Crystal  Space group  System  Functional  Remark  Result  experiment
Pb3SnTi2O9  P4/mmm  -  vdW-DF2  doubtful: it includes the strain energy of another functional's geometry  enthalpy of formation -2.11 eV/atom  -
ordered Sn0.125Ge0.125Si0.75  R3m  -  GFN1-xTB (tight binding)  -  lowest q = 0 optical phonon frequency ν_opt (minus sign if imaginary) 60.35 1/cm  -
tetragonal perovskite BaTiO3  -  -0.5% uniaxial strain along [001]  GGA-PBEsol  -  calculated direct gap E_g,dir 2.164 eV  unstrained BaTiO3 (tetragonal, P4mm): smallest direct gap 3.05 eV (single crystal, 298 K, from k^2 extrapolation, optical absorption edge)
In2AlN3  Immm  -  GGA-PBEsol  -  bulk modulus B 199 GPa  -
ordered Ge0.5Si0.5C  P-6m2  -0.5% uniaxial strain along [0001]  PET-OMAD-S+D3(BJ) (machine-learned potential)  -  volume per atom 14.0 Å³/atom  -
TaNbW2As8  Cm  -3% biaxial strain in the (100) plane  r²SCAN  -  volume per atom 16.9 Å³/atom  -
V5B2Si  I4/mcm  -  vdW-DF  -  density of states within about 0.4 eV of the Fermi energy 0.485 states/eV per atom  -
IrCuAl  P3m1  at 9 GPa  MACE-MPA-0 (machine-learned potential)  -  volume per atom 13.1 Å³/atom  -
TiC  P3m1  -  SevenNet-l3i5 (machine-learned potential)  -  volume per atom 11.2 Å³/atom  TiC (Fm-3m): volume 10.13 Å³/atom (diffraction)
SnReSe4  P3m1  -  rev-vdW-DF2  -  net magnetic moment μ 0.14 μB/atom  -
ordered In0.25Ga0.75N  Pm  -  GGA-PBE  -  volume per atom 12.8 Å³/atom  -
CdC6  P6/mmm  on the lattice of SnC6  LDA  doubtful: the gap is so narrow that the bands may be crossed or inverted  calculated direct gap E_g,dir 0.016 eV  -
HfSn3S8  R-3m  -  GGA-PBEsol  -  calculated direct gap E_g,dir 0.706 eV  -
rock-salt AgF  Fm-3m  +1% biaxial strain in the (110) plane  AM05  doubtful  density of states within about 0.2 eV of the Fermi energy 0.189 states/eV per atom  -
orthorhombic ZnGeN2  Pna21  -  r2SCAN+SOC  doubtful: it includes the strain energy of another functional's geometry  total energy with respect to the Ima2 structure -468.6 meV/atom  -
MoSe2  Pa-3  at 3 GPa  GGA-PBEsol  -  net magnetic moment μ 0.57 μB/atom  -